1. YScAs (space group P4/nmm): PBEsol lowest optical-branch frequency at the BZ center (negative for an imaginary mode) 108.4 1/cm
2. tetragonal Sn3Ru4Sc(100) (space group I4/mmm), 4.5 Å thick: PBEsol surface energy 1.80 J/m²
3. monoclinic VTa4S8 (space group Cm): PET-OMat-S (machine-learned potential) E_form -0.99 eV/atom
4. molybdenum(VI) oxide-II, Bi_{Mo}, Bi doping level: 12.5%: HSE06 (remark: doubtful: differences from other cells or methods may come from unequal k-meshes, smearings or other settings) largest atomic spin magnetic moment 0.909 Bohr magnetons
5. HfSe2 (space group R-3m), sheet, 2 layers: SCAN+rVV10 calculated direct band gap 1.731 eV [experimental value: bulk HfSe2 (1T, P-3m1): smallest direct gap = 2.02 eV (reflectivity)]
6. monoclinic AlGa7N6P2 (space group Cm), Si_{P} (next to 1 Al and 3 Ga), site fraction 1/4: HSE06 calculated HOMO-LUMO energy gap ΔEHL 0.000 eV
7. monoclinic Ag2InYBa2S2Se4 (space group C2/m): PBEsol harmonic average of the effective mass of holes over crystal directions 0.420 m0, Voigt–Reuss–Hill shear modulus 25.33 GPa, VRH Young's modulus 65.32 GPa, highest Gamma-point phonon wavenumber of the calculated cell 256.4 1/cm, Poisson's ratio (Hill) 0.289, longitudinal sound velocity vl (polycrystalline) 3.759 km/s
8. tetragonal Pt8Ti(100) (space group I4/mmm), 8.3 Å thick: PBEsol surface energy 2.53 J/m²
9. alpha-quartz germania (space group P3121), Ir_{Ge}, site fraction 1/9: PBEsol (remark: doubtful) calculated widest band gap in the vicinity of the Fermi level 1.370 eV [experimental value: undoped GeO2 (hexagonal, quartz type, P3121): band gap = 6.6 eV]
10. Mo6Ni7 (space group R-3m), (10-11) surface, 4.0 Å film: HSEsol WF 4.42 eV
11. Mg6Ga5N (space group R-3c), Si substituting for Ga (10-fold site), 1 in 10: HSE06 N(E) within ~0.4 eV of EF 0.249 states/eV per atom
12. monoclinic ZnHg3Cd4S8 (space group Pm): PET-MAD-S 1.6+D3(BJ) (machine-learned potential) Voigt–Reuss–Hill shear modulus 15.12 GPa, VRH Young's modulus 41.91 GPa, Poisson's ratio (Hill) 0.387
13. trigonal AlInAsSb (space group P3m1), As_{Sb}^0 (next to 4 In), calculated in a cell of 32 atoms: r²SCAN mean outward NN displacement Δr around the defect -0.120 Å, maximum host-atom displacement 0.146 Å
14. rhombohedral Rh4TiMg3(10-10) (space group R-3m), 5.0 Å thick: PBEsol WF 3.94 eV
15. monoclinic Pb5SnSeTe3S2 (space group Pm): PET-OMat-S (machine-learned potential) cell volume per atom 33.0 Å³ per atom
16. tetragonal AlAg(100) (space group P4/mmm), 4.3 Å thick: vdW-DF N(E) within ~0.2 eV of EF 0.449 states/eV per atom
17. monoclinic HfIn2SiO7(010) (space group Cm), 4.4 Å thick: HISS calculated direct band gap 4.481 eV
18. HfPo (space group P63/mmc), (10-10) surface, 9.6 Å film: PBEsol N(E) within ~0.2 eV of EF 0.660 states/eV per atom
19. triclinic MoV2TaO6 (space group P1), F_{O} (site 2 of 2), site fraction 1/18: r²SCAN (remark: doubtful) substitutional energy 1.42 eV
20. monoclinic SbAsTe3 (space group C2/m), S_{Sb}, site fraction 1/6: LDA (remark: doubtful: it includes the strain energy of another functional's geometry) substitutional energy 1.21 eV
21. ZrPd2In (space group Fm-3m), (110) surface, 9.2 Å film: HSE06 WF 3.86 eV
22. monoclinic VTiN(100) (space group P21/c), 10.0 Å thick: MS-B86bl WF 2.96 eV
23. Zn8S3Te5 (space group Pm), neutral Zn vacancy (site 7 of 8), 32-atom cell: HSE06 calculated widest band gap in the vicinity of the Fermi level 1.805 eV, calculated HOMO-LUMO energy gap ΔEHL 0.000 eV
24. tetragonal Fe3B2 (space group P4/mbm): LDA magnetic moment 0.97 μ_B/atom
25. TaMoSe4, sheet: PBEsol WF 5.46 eV
26. monoclinic BaLi2SiSSe3 (space group Cm), Cl_{Se} (site 1 of 2), site fraction 1/12: WC net spin magnetization integrated over the cell 1 Bohr magnetons, largest atomic spin magnetic moment 0.462 Bohr magnetons
27. trigonal Hg3SeTe2 (space group P3m1), Sb_{Te} (site 3 of 4), site fraction 1/16: r2SCAN+D3(BJ)-ATM (remark: doubtful: the moment doesn't fit the electron count, so bands are partly filled on this k-mesh) net spin magnetization integrated over the cell 0.639 Bohr magnetons, largest atomic spin magnetic moment 0.110 Bohr magnetons
28. KHgC2N2I (space group Cmcm), Sr substituting for K, 1 in 6: PBEsol (remark: doubtful) substitutional energy -0.55 eV
29. orthorhombic Ni4TaZrSi4 (space group Cmmm): PET-OMat-S (machine-learned potential) S-wave velocity of the polycrystalline material 2.985 km/s, Debye temperature from elastic constants 420.7 K
30. tetragonal Al2Sc2La(100) (space group P4/mbm), 8.5 Å thick: HISS+SOC calculated band-gap energy 0.00 eV
31. tetragonal AlNb2Sb3 (space group P-4m2): r²SCAN N(E) within ~0.4 eV of EF 0.252 states/eV per atom
32. CoPt2Ni4 (space group C2/m): EAM (force field) cell volume per atom 11.8 Å³ per atom